Computed values

[AM05] HoVO4 (I41/amd): elastic stiffness c33 = 319 GPa, elastic stiffness c44 = 46.8 GPa, elastic stiffness c66 = 20.0 GPa; vs expt.: C33 = 310.5 GPa, C44 = 48.5 GPa, C66 = 16.1 GPa
[DFT-PBEsol] beta-PdH: elastic stiffness c33 = 241 GPa, elastic stiffness c44 = 64.9 GPa, elastic stiffness c66 = 64.9 GPa
[BLYP] hexagonal HoMnO3 (P63cm): elastic stiffness c33 = 298 GPa, elastic stiffness c44 = 91.2 GPa, elastic stiffness c66 = 58.6 GPa
[DFT-PBE] NiO (Fm-3m): elastic stiffness c33 = 337 GPa, elastic stiffness c44 = 57.9 GPa, elastic stiffness c66 = 57.9 GPa; vs expt.: C44 = 105 GPa